## monoclinic VTaSe₅ (space group Pm), under 3 GPa pressure
GGA-PBEsol results
volume per atom: 23.9 Å³/atom

## orthorhombic ordered SnZr₀.₅Ti₀.₅O₃ (space group Pmm2), +3% [010] uniaxial strain
r²SCAN results
volume per atom: 13.9 Å³/atom

## tetragonal Al₄Sr (space group I4/mmm), -1.5% [001] uniaxial strain
revPBE+D3(BJ) results
volume per atom: 20.9 Å³/atom

## W3ReS8 (space group Pmm2), +1.2% uniaxial strain along [001]
GFN1-xTB (tight binding) results
remark: doubtful: it relaxed to a cell whose proportions differ from the given one's by over 8%
volume per atom: 17.3 Å³/atom

## tetragonal MgNaAs (space group P4/nmm), -0.75% isotropic strain within the (001) plane
r2SCAN+rVV10 results
volume per atom: 22.3 Å³/atom
experimental value: unstrained MgNaAs (P4/nmm): volume 23.18 Å³/atom (diffraction)

## cubic ordered In₀.₇₅Al₀.₂₅P (space group P4̄3m)
WC results
volume per atom: 24.0 Å³/atom

## rhombohedral ordered MgS₀.₅Se₀.₅ (space group R3m)
GGA-PBEsol results
volume per atom: 24.3 Å³/atom

## hexagonal Ti₆SiSb (space group P6̄m2), under 7.5 GPa pressure
r²SCAN results
volume per atom: 15.8 Å³/atom

## alpha-HGaO2 (space group Pnma)
rSCAN results
volume per atom: 8.2 Å³/atom
experimental value: volume 8.19 Å³/atom (diffraction)

## Cr6C5 (space group C2/m)
r²SCAN results
volume per atom: 9.2 Å³/atom

## Sr2HfZrO6 (space group P21/c), +2.4% biaxial strain in the (001) plane
GGA-PBE results
volume per atom: 14.4 Å³/atom

## beta-SbO2 (space group C2/c)
PBE+D3 results
volume per atom: 13.1 Å³/atom
experimental value: volume 12.66 Å³/atom (diffraction)

## orthorhombic CoB (space group Pnma)
PET-MAD-S 1.6 (machine-learned potential) results
volume per atom: 7.5 Å³/atom
experimental value: volume 7.86 Å³/atom (diffraction)

## rhombohedral Si₅C₃Ge₂ (space group R3m), +1% isotropic strain within the (0001) plane
GFN1-xTB (tight binding) results
remark: doubtful: it relaxed to a cell whose proportions differ from the given one's by over 8%
volume per atom: 15.5 Å³/atom

## Pt
GGA-PBE results
volume per atom: 15.6 Å³/atom
experimental value: volume 15.09 Å³/atom (diffraction)

## orthorhombic ordered Si₀.₅Ge₀.₅ (space group Ama2), -0.8% [100] uniaxial strain
Tersoff (force field) results
volume per atom: 21.2 Å³/atom

## CsLiMoS4 (space group F-43m)
PET-MAD-S 1.6 (machine-learned potential) results
volume per atom: 40.3 Å³/atom

## Cs4Au6S5 (space group P31m)
r²SCAN results
volume per atom: 33.4 Å³/atom
experimental value: volume 32.04 Å³/atom (diffraction)

## Co7Ni (space group Pmm2), -1.5% biaxial strain in the (001) plane
r²SCAN results
volume per atom: 10.4 Å³/atom

## orthorhombic Al₄O₅ (space group Cmcm), under 5 GPa pressure
GGA-PBEsol results
volume per atom: 9.9 Å³/atom

## rhombohedral Zn₆S₄TeSe (space group R3)
PBE+D3 results
volume per atom: 21.8 Å³/atom

## orthorhombic ZnBaAsI (space group Pmm2)
MACE-MPA-0 (machine-learned potential) results
volume per atom: 40.1 Å³/atom

## TiNb2N3 (space group Immm), +2% uniaxial strain along [001]
r²SCAN results
volume per atom: 10.4 Å³/atom

## orthorhombic NbYbO₄ (space group Cmmm)
MACE-MPA-0 (machine-learned potential) results
volume per atom: 14.0 Å³/atom